HSEsol gives a 2D sheet of monoclinic AsP (C2) (3L) a theoretical Eg^dir of 0.546 eV. Experimentally, bulk P0.5As0.5 (alloy, Cmce) has a band gap of 0.26 eV (absorption edge from polarised infrared reflection).
HSE06@PBE predicts that a sheet of Sb4SSe2Te3 (Cm) (1 layer) has a theoretical Eg^dir of 1.293 eV.
optB86b-vdW predicts that the chalcopyrite zinc germanium arsenide (110) surface (I-42d) (film thickness 8.1 Å) has a theoretical Eg^dir of 0.846 eV. Measurements on bulk ZnGeAs2 (chalcopyrite, I-42d) find a band gap of 1.15 eV (300 K).
DFT (PBEsol) predicts that the (11-20) surface of InAlO3 (R3m) (9.7 Å film) has a theoretical Eg^dir of 1.411 eV.